Computed values

AM05 run on BaPb2Te3 (space group P-3m1), +1% biaxial strain in the (0001) plane, other dimensions held finished: computed band-gap energy = 1.25 eV
AM05 run on NbMo3S7Se (space group P3m1) finished: computed band-gap energy = 0.00 eV
LDA run on Sc2Au2Ag3 (space group C2/m) finished: computed band-gap energy = 0.00 eV
HSE06 run on Cd3BeS2Te2 (space group Pm) finished: computed band-gap energy = 1.28 eV
PBEsol+SOC run on Fe2Pt5Zn (space group I4/mmm), spins alternating (100) planes finished: computed band-gap energy = 0.00 eV
LDA run on SnSi2 (space group P6/mmm) finished: computed band-gap energy = 0.00 eV
GAM run on CoNi2Ge4 (space group R-3m) finished: computed band-gap energy = 0.00 eV
MVS run on Ru3PtAl4 (space group R-3m), -1.5% biaxial strain in the (0001) plane finished: computed band-gap energy = 0.00 eV
PBEsol0 run on In3Al2P3As2 (space group R3m), -3.6% biaxial strain in the (0001) plane finished: computed band-gap energy = 1.90 eV
HSE06@PBE run on NaBiS2 (space group I41/amd), -0.5% uniaxial strain along [110] finished: computed band-gap energy = 1.19 eV; vs observed: NaBiS2 (alloy, Fm-3m): band gap = 1.4 eV (nanostructure, optical absorption)
PBEsol run on delafossite YCuO2 (space group R-3m), -2.4% biaxial strain in the (10-10) plane finished: computed band-gap energy = 2.39 eV; vs observed: unstrained YCuO2 (phase not stated): optical gap = 3.5 eV
PBE0 run on AgC6F5 (space group Cmcm), +3.38% shear strain between [001] and [100] finished: computed band-gap energy = 4.88 eV
r²SCAN run on MgCdPbSnTe4 (space group P2/m) finished: computed band-gap energy = 0.00 eV
r²SCAN run on Cd5Cu (space group Cmmm), at 8 GPa finished: computed band-gap energy = 0.00 eV
AM05 run on Ni5In2Pb (space group I4/mmm) finished: computed band-gap energy = 0.00 eV
LDA run on MgAl2S4 (space group R-3m) finished: computed band-gap energy = 1.79 eV; vs observed: MgAl2S4 (Pnma): band gap = 4.33 eV (single crystal, 13 K, optical absorption)
HSEsol run on ordered ScSe0.2S0.8 (space group Immm), -0.5% uniaxial strain along [100] finished: computed band-gap energy = 0.00 eV
AM05 run on CoIn2 (space group Fm-3m) finished: computed band-gap energy = 0.00 eV
DD-RSH-CAM run on half-Heusler TiPtGe (space group F-43m), +0.75% uniaxial strain along [110] finished: computed band-gap energy = 1.38 eV
vdW-DF-cx run on Ca3YNP2 (space group Immm), +1.5% uniaxial strain along [001] finished: computed band-gap energy = 0.53 eV
r²SCAN run on Ca4Co3Ir3Pb2 (space group R-3m), +1% biaxial strain in the (0001) plane finished: computed band-gap energy = 0.00 eV
HSE06 run on TaPd3 (space group Pmmn), on the lattice of TaNi3 finished: computed band-gap energy = 0.00 eV
mBEEF run on Fr3Bi (space group P6_3/mmc) finished: computed band-gap energy = 0.00 eV
r²SCAN run on Ca2Zn4AlSi3 (space group C222) finished: computed band-gap energy = 0.00 eV